Simulation summary

| compound | space group | case | method | remark | result | lab value |
|---|---|---|---|---|---|---|
| YTaGe | P4/nmm | - | HSE | - | min. optical phonon freq. at Γ (imag. as negative) 114.2 1/cm | - |
| Ag3NiCo3Ru | #1 | P1 atomic arrangement with 40% mixed pairs | HSE | - | density of states within about 0.4 eV of the Fermi energy 0.336 states/eV per atom; spin polarization P close to the Fermi level -29.23 %; largest single-site spin moment (m_max) 2.174 Bohr magnetons | - |
| Sr3Mg2Ag2As4 | P-3m1 | - | r²SCAN | - | ΔHf -1.03 eV/atom | - |
| MgGeO3 | #11 | [010] axis strained uniaxially by -3% | HSE06+D3 | - | average volume per atom 11.9 Å3/atom | unstrained MgGeO3 (C2/c): volume = 10.88 Å³/atom (293 K, diffraction) |
| RuS2 | #194 | - | rev-vdW-DF2 | - | ΔHf -0.27 eV/atom | RuS2 (Pa-3): formation enthalpy = -48.1 kcal/mol (298 K) |
| GeTiO3 | #99 | at 12 GPa | SCAN | - | direction-averaged hole mass mh (harmonic mean) 0.551 m₀ | - |
| C4H5NO3 | #19 | at 1 GPa | HSE06+D3 | - | computed electronic band gap 5.81 eV | - |
| ordered Hf0.25Zr0.75P | #164 | - | vdW-DF-cx | - | density of states within about 0.4 eV of the Fermi energy 0.304 states/eV per atom | - |
| DyInCu3Au | R3m | - | LDA+U | doubtful | density of states within about 0.2 eV of the Fermi energy 0.102 states/eV per atom | - |
| ZnRu2Nb | #225 | - | HSE | - | bulk modulus B 242 GPa | - |
| Pt3W | #166 | - | HSE | - | stiffness matrix element C33 475.2 GPa; stiffness matrix element C44 71.13 GPa; isotropic Poisson ratio (VRH) 0.410; polycrystalline longitudinal sound velocity 4.142 km s⁻¹; aggregate shear-wave velocity VS 1.619 km s⁻¹; Debye temperature derived from elastic moduli 220.5 K | - |
| BaZn2Bi2 | P-3m1 | - | GGA-PBEsol | - | cell length a 4.671 angstrom; lattice constant c 7.973 angstrom; mass density 7.562 g/cm³; mean NN distance 2.927 angstrom | - |